Calculated properties

InP (indium monophosphide), +1.5% biaxial strain in the (111) plane
functional: WC
volume: 26.5 Å3/atom
experimental value: unstrained InP (F-43m): volume = 25.27 Å³/atom (diffraction)

AlAs4In3 (P-4m2), on the lattice of In3AlP4
functional: PBEsol+D3
computed smallest direct gap: 0.655 eV

fluorite-type PtSn2, +1.5% uniaxial strain along [111]
functional: MACE-MPA-0 (machine-learned potential)
strain energy per atom: 0.879 meV per atom
uniaxial tensile stress (negative in compression): 0.834 GPa

HgMgS2 (P-4m2)
functional: GGA-PBE
volume: 24.9 Å3/atom